Simulation summary

[MACE-MPA-0 (machine-learned potential)] GaP [P63/mmc]: volume = 17.1 Å³ per atom; vs observed: GaP (F-43m): volume = 20.24 Å³/atom (diffraction)
[DFT (r2SCAN)] cubic Si3Sb4 [Fd-3m, no. 227]: volume = 26.2 Å³ per atom
[DFT (PBE)] monoclinic Fe2CoNi [Cm, no. 8], at 2.5 GPa: volume = 11.2 Å³ per atom
[DFT (PBEsol)] In4PSb3 [Cm], +2.4% biaxial strain in the (010) plane: volume = 33.2 Å³ per atom
[DFT (PBEsol)] rutile hafnium oxide, -2% [100] uniaxial strain: volume = 12.3 Å³ per atom; vs observed: unstrained HfO2 (P21/c): volume = 11.53 Å³/atom (diffraction)
[PBE+D3(BJ)] orthorhombic PbMgBr2I2 [Pmm2, no. 25]: volume = 39.3 Å³ per atom
[r2SCAN+rVV10] B2 CoFe: volume = 11.3 Å³ per atom; vs observed: volume = 11.66 Å³/atom (diffraction)
[EAM (force field)] orthorhombic MgCoAu [Amm2, no. 38], at 5 GPa (remark: doubtful: it relaxed to a cell whose proportions differ from the given one's by over 8%): volume = 15.7 Å³ per atom